1. ordered Hf0.25Ti0.75N (Cmmm, no. 65): DFT (PBEsol) cell volume per atom 10 Å^3/atom
2. WMoCo6 (P-6m2), +2% uniaxial strain along [0001]: PET-OMat-S (machine-learned potential) strain energy per atom 5.492 meV/atom, uniaxial stress (tension positive) 7.558 GPa
3. BaFe2P2I2 (Immm), +0.5% uniaxial strain along [100]: DFT (PBEsol) (remark: doubtful) mean density of states in a window of roughly ±0.2 eV centred on EF 0.384 states/eV per atom, spin polarisation of the electronic states near the Fermi level 1.00 %
4. RbLiMn3O6 (C2, no. 5): SevenNet-0+D3(BJ) (machine-learned potential) (remark: without LO-TO splitting) highest phonon wavenumber at q = 0 (without LO–TO splitting) 572 cm-1
5. Ag2HgGeS4 (I-4, no. 82): PBE0@PBE calculated electronic band gap 2.1 eV
6. SnWO5 (Pmn21, no. 31): DFT (PBE) calculated electronic band gap 0.9 eV
7. In2Al3NP4 (Cm), +1% biaxial strain in the (010) plane: HSE06@PBE calculated min. direct gap 1.312 eV
8. CuScSiO4 (I212121), at 3 GPa: DFT (PBEsol) CBM effective mass 0.56 m_e
9. ordered Sn0.2Si0.3Ge0.5 (R3m, no. 160), uniaxially strained by -1.5% along [1-100]: SevenNet-l3i5 (machine-learned potential) strain energy per atom 1.272 meV/atom, uniaxial stress (tension positive) -1.106 GPa
10. Pt2Pd3RuSi3 (Pm), -2.25% uniaxial strain along [100]: DFT (r2SCAN) calculated electronic band gap 0.0 eV
11. ordered In0.5GaAl0.5S3 (R3, no. 146): DFT (PBE) calculated electronic band gap 0.7 eV
12. hafnium silicate (Cmmm, no. 65), +1.2% biaxial strain parallel to (100): GW (G0W0 from PBE) calculated min. direct gap 3.698 eV
13. Bi2Sb4Se6Te3, 2D form, isotropic in-plane strain of +2.4%: PBE+D3(BJ) hole eff. mass (directional harmonic avg.) 0.935 m_e
14. AgP3 (Pm-3m, no. 221): DFT (LDA) (remark: doubtful) mean density of states in a window of roughly ±0.2 eV centred on EF 0.511 states/eV per atom, avg. Fermi velocity vF 7.256 10⁵ m/s
15. AlIn5As6 (Cm, no. 8), uniaxially strained by -2% along [010]: PBE+D3(BJ) cell volume per atom 27 Å^3/atom
16. CsRbSiBrI5 (Imm2), +1.6% biaxial strain in the (001) plane: HSE06@PBE calculated electronic band gap 1.2 eV
17. wurtzite gallium phosphide (P63mc, no. 186): GW (G0W0 from PBEsol) calculated min. direct gap 1.997 eV [experiment: GaP (P63mc): band gap = 2.19 eV (nanostructure, film, 10 K, photoluminescence excitation)]
18. Ti6Fe7Cd16 (Fm-3m, no. 225): DFT (PBE) largest on-site spin moment 2.650 Bohr magnetons
19. In2Ga2PAs3 (R3m): DFT (LDA) cell volume per atom 24 Å^3/atom
20. Ge2Si (I-4m2, no. 119), -1% biaxial strain parallel to (110): DFT (LDA) (remark: doubtful: the gap is so narrow that the bands may be inverted) hole eff. mass (directional harmonic avg.) 0.117 m_e
21. PbHfO2S (P4/mmm, no. 123), at a pressure of 3 GPa: DFT (PBEsol) lowest zone-center optical phonon frequency (negative if imaginary) -101.8 cm-1
22. Mn2FeCo (Immm, no. 71): revPBE mean density of states in a window of roughly ±0.2 eV centred on EF 1.290 states/eV per atom, avg. Fermi velocity vF 2.343 10⁵ m/s, spin polarisation of the electronic states near the Fermi level 37.96 %, largest on-site spin moment 2.182 Bohr magnetons
23. nickeline (nickel arsenide) (P63/mmc, no. 194), -2.4% biaxial strain parallel to (0001): DFT (LDA) (remark: without LO-TO splitting) highest phonon wavenumber at q = 0 (without LO–TO splitting) 287 cm-1
24. RuSi (P63/mmc), started as NiAs type: DFT (r2SCAN) mean density of states in a window of roughly ±0.2 eV centred on EF 0.472 states/eV per atom, avg. Fermi velocity vF 2.368 10⁵ m/s, relative energy vs. the P213 polymorph 250.7 meV/atom
25. CaMg2Sb2 (P-3m1): DFT (PBE) (remark: doubtful: it includes the strain energy of another functional's geometry) formation energy -0.7 eV per atom
26. SnZrNb2S8 (P3m1, no. 156), +1.6% biaxial strain parallel to (0001): DFT (LDA) mean density of states in a window of roughly ±0.4 eV centred on EF 0.370 states/eV per atom
27. platinum(II) sulfide (P42/mmc, no. 131), -1% biaxial strain parallel to (001): SevenNet-0 (machine-learned potential) strain energy per atom 1.269 meV/atom, ⟨σ∥⟩ (tension positive) -1.085 GPa
28. HfZr2NbO8 (Pmm2, no. 25), +3.6% biaxial strain parallel to (001): PET-OMat-S (machine-learned potential) strain energy per atom 45.70 meV/atom, ⟨σ∥⟩ (tension positive) 17.06 GPa
29. ordered AlP0.5Sb0.5 (R3m, no. 160), +1.6% equibiaxial strain in (0001), other strain components zero: PET-MAD-S 1.6 (machine-learned potential) (remark: without LO-TO splitting) highest phonon wavenumber at q = 0 (without LO–TO splitting) 395 cm-1
30. InGaPSb (Cm): DFT (PBEsol) cell volume per atom 27 Å^3/atom
31. ZnTe (F-43m), +2% biaxial strain in the (001) plane: DFT (PBEsol) (remark: without LO-TO splitting) highest phonon wavenumber at q = 0 (without LO–TO splitting) 181 cm-1 [experiment: unstrained ZnTe (zinc blende, F-43m): highest zone-centre phonon = 177 cm⁻¹ (single crystal, 300 K, off-resonance Raman)]
32. GeSb2S4 (I-4m2, no. 119): PET-MAD-S 1.6 (machine-learned potential) (remark: doubtful: it includes the strain energy of another functional's geometry) formation energy -0.1 eV per atom